NbHfCN (I-4m2)
functional: PBEsol
remark: without LO-TO splitting
highest optical phonon frequency at Γ: 657 cm⁻¹

Ir2C (Pnnm)
functional: HSE06
remark: without LO-TO splitting
highest optical phonon frequency at Γ: 672 cm⁻¹

hafnium cobalt phosphide HfCoP (P-6m2)
functional: r2SCAN
remark: without LO-TO splitting
highest optical phonon frequency at Γ: 432 cm⁻¹

MgNi2Sb (Fm-3m)
functional: r2SCAN
remark: without LO-TO splitting
highest optical phonon frequency at Γ: 282 cm⁻¹

LaIrH6 (R-3m), +2.4% biaxial strain in the (11-20) plane, other dimensions held
functional: r2SCAN
remark: without LO-TO splitting
highest optical phonon frequency at Γ: 2135 cm⁻¹

B5P3AsSb (R3m), +3.6% shear strain between [1-100] and [0001]
functional: PBEsol
remark: without LO-TO splitting
highest optical phonon frequency at Γ: 801 cm⁻¹

In5As4Sb (I-4m2)
functional: PBEsol
remark: without LO-TO splitting
highest optical phonon frequency at Γ: 217 cm⁻¹

Ni2In3 (P-3m1), +1.6% uniaxial strain along [11-20]
functional: PBEsol
remark: without LO-TO splitting
highest optical phonon frequency at Γ: 214 cm⁻¹

Sn3Ge8Si (P3m1), +2.25% shear strain between [11-20] and [0001]
functional: GFN1-xTB (tight binding)
remark: without LO-TO splitting
highest optical phonon frequency at Γ: 321 cm⁻¹

strontium scandium indium oxide Sr2Sc3InO8 (Cm)
functional: SevenNet-0 (machine-learned potential)
remark: without LO-TO splitting
highest optical phonon frequency at Γ: 630 cm⁻¹

Sr-Mg-In-Pd compound SrMgIn4Pd2 (Immm)
functional: r2SCAN
remark: without LO-TO splitting
highest optical phonon frequency at Γ: 332 cm⁻¹

rhombohedral NiF3 (R-3c)
functional: BLYP
remark: without LO-TO splitting
highest optical phonon frequency at Γ: 509 cm⁻¹

InAgAs2 (P2/m)
functional: PET-OMat-S (machine-learned potential)
remark: without LO-TO splitting
highest optical phonon frequency at Γ: 219 cm⁻¹

indium telluride In2Te3 (I41md)
functional: LDA
remark: without LO-TO splitting
highest optical phonon frequency at Γ: 207 cm⁻¹

Cs2CdZnF6 (Fm-3m)
functional: HSE06
remark: without LO-TO splitting
highest optical phonon frequency at Γ: 443 cm⁻¹

Ta-Nb-Cu-Al compound TaNbCuAl3 (R3m), uniaxially strained by -1% along [1-100]
functional: r2SCAN
remark: without LO-TO splitting
highest optical phonon frequency at Γ: 557 cm⁻¹

Na3SeO4F (P-43m)
functional: PBEsol
remark: without LO-TO splitting
highest optical phonon frequency at Γ: 845 cm⁻¹

LuFCl2 (C2/c), at 4 GPa
functional: PBEsol
remark: without LO-TO splitting
highest optical phonon frequency at Γ: 513 cm⁻¹

GaB3Sb2As2 (Cm), [010] axis strained by +2%, remaining dimensions unchanged
functional: PBEsol
remark: without LO-TO splitting
highest optical phonon frequency at Γ: 619 cm⁻¹

beryllium sulfide BeS (P42/mnm), (001) in-plane biaxial strain of +4.5%
functional: PBEsol
remark: without LO-TO splitting
highest optical phonon frequency at Γ: 595 cm⁻¹

BaLaNi2Sb2 (P-3m1)
functional: HSE06
remark: without LO-TO splitting
highest optical phonon frequency at Γ: 199 cm⁻¹

α-oxygen (O), at 4.5 gigapascals
functional: LDA
remark: without LO-TO splitting
highest optical phonon frequency at Γ: 1607 cm⁻¹

zinc zirconium fluoride ZnZrF6 (R-3), [0001] axis strained by +1.6%, remaining dimensions unchanged
functional: PBEsol
remark: without LO-TO splitting
highest optical phonon frequency at Γ: 644 cm⁻¹

indium phosphide InP, [110], [001] shear strain component = +3.6%
functional: PBEsol
remark: without LO-TO splitting
highest optical phonon frequency at Γ: 299 cm⁻¹
measured: unstrained InP (zinc blende, F-43m): highest zone-centre phonon 305 cm⁻¹ (single crystal, 300 K, Raman scattering)

La-Ni-Cu compound LaNi3Cu2 (P6/mmm), (0001) in-plane biaxial strain of +2.4%
functional: r2SCAN
remark: without LO-TO splitting
highest optical phonon frequency at Γ: 290 cm⁻¹

platinum boride PtB (P63/mmc)
functional: r2SCAN
remark: doubtful; without LO-TO splitting
highest optical phonon frequency at Γ: 644 cm⁻¹

Mg-Al-In compound MgAlIn2 (I-4m2), (001) in-plane biaxial strain of -1.5%
functional: MACE-MPA-0 (machine-learned potential)
remark: without LO-TO splitting
highest optical phonon frequency at Γ: 185 cm⁻¹

TaNbCu3Al3 (P4mm), -1.5% biaxial strain in the (001) plane
functional: r2SCAN
remark: without LO-TO splitting
highest optical phonon frequency at Γ: 372 cm⁻¹

Ba-Mg-Zn-Ga compound BaMgZnGa2 (I-4m2), uniaxially strained by +1% along [110]
functional: PBEsol
remark: without LO-TO splitting
highest optical phonon frequency at Γ: 234 cm⁻¹

Cd4HgSeTe4 (R3m)
functional: PET-OMAD-S+D3(BJ) (machine-learned potential)
remark: without LO-TO splitting
highest optical phonon frequency at Γ: 190 cm⁻¹

Ga3InP2As2 (P3m1), at 2 gigapascals
functional: HSE06
remark: without LO-TO splitting
highest optical phonon frequency at Γ: 384 cm⁻¹

Te (P3121)
functional: PBEsol
remark: doubtful: it relaxed to a cell whose proportions differ from the given one's by over 8%; without LO-TO splitting
highest optical phonon frequency at Γ: 126 cm⁻¹
measured: highest zone-centre phonon 140 cm⁻¹ (trigonal, 300 K, Raman scattering)